Simulation summary

At the r2SCAN meta-GGA level, AlO3Sc (space group R-3) shows an elastic stiffness c33 of 349.0 GPa, an elastic stiffness c44 of 112.2 GPa, a Poisson's ratio (Voigt–Reuss–Hill average) of 0.289, a speed of sound (longitudinal, polycrystalline) of 9.505 km s⁻¹, a transverse elastic wave velocity in the polycrystal of 5.178 km s⁻¹ and a Debye temperature Θ_D from the average sound velocity of 797.4 K. Experimentally, AlO3Sc (Pnma) has a longitudinal speed of sound of 9.25 km/s (polycrystal, bulk density 4.15 g/cm3). Experimentally, AlO3Sc (perovskite, Pnma) has a transverse speed of sound of 5.72 km/s (isotropic aggregate). According to MACE-MPA-0 (machine-learned potential), AlBiO3 (space group R-3c) has an average volume per atom of 11.2 A^3/atom. According to r2SCANh, InLuO3 (space group R32) has a computed min. direct gap of 3.786 eV. According to rev-vdW-DF2, As2Ge2Te5 (space group P-3m1) has an electron effective mass of 0.08 m_0. At the PBE0@PBE level, O8STe3Y8 (space group P4/mmm) (at 2 GPa) shows a computed energy band gap of 2.67 eV. According to HSE06+D3(BJ)-ATM, antiferrodistortive O3SrTi (+2% uniaxial strain along [001]) has a computed min. direct gap of 3.501 eV. As measured, unstrained O3SrTi (perovskite, I4/mcm) has a band gap of 3.26 eV (single crystal, 3 K, optical absorption). According to r2SCAN meta-GGA, C15 V2Zr (space group Fd-3m) has an average volume per atom of 16.6 A^3/atom. Experimentally, V2Zr (Fd-3m) has a volume of 17.23 Å³/atom (diffraction). At the r2SCAN meta-GGA level, BaO6SrZr2 (space group Amm2) shows a formation energy from the elements of -3.62 eV/atom. At the DFT-LDA level, N5Nb2Ti3 (space group R-3m) shows a lattice parameter a of 2.991 Å, a lattice parameter c of 37.20 Å, a mass density of 6.905 g cm⁻³, a mean nearest-neighbor separation of 2.109 Å, a shortest N–X distance (X in the first shell) of 2.087 Å and a maximum first-shell N–neighbour separation r_max of 2.178 Å. At the SevenNet-0 (machine-learned potential) level, Al2BiLaO6 (space group P-3m1) shows an average volume per atom of 13.4 A^3/atom. According to DFT (PBE), O6Pb2TiZr (space group P4mm) has a lowest optical phonon frequency at Γ (imaginary shown as negative) of 46.30 cm^-1, an average high-frequency dielectric constant of 6.171, a n_∞ (orientational average) of 2.484 and a n_e − n_o of -0.086. Experiment gives PbZr0.5Ti0.5O3 (alloy, P4mm) a refractive index of 2.54 (film, ellipsometry at 633 nm). Experiment gives PbZr0.5Ti0.5O3 (perovskite, P4mm) an electronic permittivity of 5.64 (film, spectroscopic ellipsometry). According to SevenNet-l3i5 (machine-learned potential), NbO6SbSr2 (space group P4/mmm) has an average volume per atom of 14.5 A^3/atom. At the PET-OMAD-S+D3(BJ) (machine-learned potential) level, CdHg2SeTe2 (space group P3m1) (+3.6% shear strain between [1-100] and [11-20]) shows a strain energy per atom of 1.701 meV atom⁻¹ and a shearing stress of 0.510 GPa. At the DFT (PBE) level, HfO5W (space group I4mm) (at 6 GPa) shows a lattice parameter a of 5.308 Å, a lattice parameter c of 9.320 Å, a mass density of 5.594 g cm⁻³, a mean nearest-neighbor separation of 1.857 Å, a shortest O–X distance (X in the first shell) of 1.802 Å and a maximum first-shell O–neighbour separation r_max of 2.002 Å. According to rev-vdW-DF2, CdO6Sc2Sn (space group P-6m2) (on the lattice of CdIn2SnO6) has a DOS near E_F (about ±0.2 eV) of 0.072 states/eV per atom. At the PET-MAD-S 1.6 (machine-learned potential) level, phosgenite-type Br2CO3Pb2 (at 2.5 GPa) shows an average volume per atom of 19.0 A^3/atom. In the lab, Br2CO3Pb2 (P4/mbm) at ambient pressure shows a volume of 19.67 Å³/atom (diffraction). According to r2SCAN+D3(BJ), BInN2 (space group R3) (at 5 GPa) has a lattice parameter a of 5.078 Å, a lattice parameter c of 18.64 Å, a mass density of 5.514 g cm⁻³, a mean nearest-neighbor separation of 1.621 Å, a shortest N–X distance (X in the first shell) of 1.408 Å and a maximum first-shell N–neighbour separation r_max of 1.539 Å. At the HSE06 hybrid DFT level, Sn3SeTe2 (space group C2/m) (-0.8% uniaxial strain along [010]) shows a computed energy band gap of 0.00 eV. According to DFT (PBEsol), In3Ni2 (space group P-3m1) (at 16 GPa) has a computed energy band gap of 0.00 eV. At the WC level, Mo2S7SeW2 (space group Pm) shows an electron effective mass of 0.67 m_0. According to PET-OMat-S (machine-learned potential), Al5NbTi2 (space group Pmm2) has a lowest optical phonon frequency at Γ (imaginary shown as negative) of 161.1 cm^-1. According to r2SCAN meta-GGA, CsI (space group Fm-3m) has an average volume per atom of 59.1 A^3/atom. In experiments on CsI (Pm-3m), the volume is 47.62 Å³/atom (diffraction). At the PET-OMAD-S (machine-learned potential) level, YSc2InN4 (space group I-4m2) shows a G_VRH of 117.7 GPa, a modulus of elasticity (Hill average) of 289.9 GPa, an elastic stiffness c11 of 325.7 GPa, an elastic stiffness c12 of 100.7 GPa, an elastic stiffness c13 of 109.2 GPa and an elastic stiffness c33 of 330.2 GPa. At the MEAM (force field) level, Al2Ni3Ti3 (space group Pm) (+2% biaxial strain in the (001) plane) shows an average volume per atom of 14.2 A^3/atom. According to DFT-LDA, HfO9Pb3Ti2 (space group Cmmm) (at 4 GPa) has an electron effective mass of 0.67 m_0. At the PET-OMAD-S (machine-learned potential) level, N4NbSc3 (space group Pm-3m) (remark: without LO-TO splitting) shows a highest Γ-point phonon frequency of 554 cm^-1. At the r2SCAN+SOC level, wurtzite AsIn (space group P6_3mc) shows an average volume per atom of 28.5 A^3/atom. In the lab, AsIn (F-43m) shows a volume of 27.79 Å³/atom (diffraction). At the SevenNet-l3i5 (machine-learned potential) level, Ge2Sc2Se5 (space group P-3m1) (remark: doubtful: it includes the strain energy of another functional's geometry) shows a formation energy from the elements of -0.98 eV/atom. According to DFT (PBE), tetragonal Si2W (-1.5% biaxial strain in the (100) plane) has an average volume per atom of 13.4 A^3/atom. When unstrained Si2W (I4/mmm) is measured, the volume is 13.48 Å³/atom (diffraction). According to DFT-LDA, Al3AuHf2 (space group R-3m) (-1.2% biaxial strain in the (11-20) plane) has a DOS near E_F (about ±0.2 eV) of 0.685 states/eV per atom, a strain energy per atom of 4.937 meV atom⁻¹ and an average in-plane stress (σ_xx + σ_yy)/2 (tensile > 0) of -4.032 GPa. According to optB88-vdW, Al2As5In3 (space group R3m) (+1% biaxial strain in the (0001) plane) has a computed energy band gap of 0.15 eV. At the DFT (PBE) level, Pb5STe4 (space group I4/mmm) (-0.75% biaxial strain in the (001) plane) shows a hole eff. mass (directional harmonic avg.) of 0.137 m_0, a strain energy per atom of 1.376 meV atom⁻¹ and an average in-plane stress (σ_xx + σ_yy)/2 (tensile > 0) of -0.864 GPa.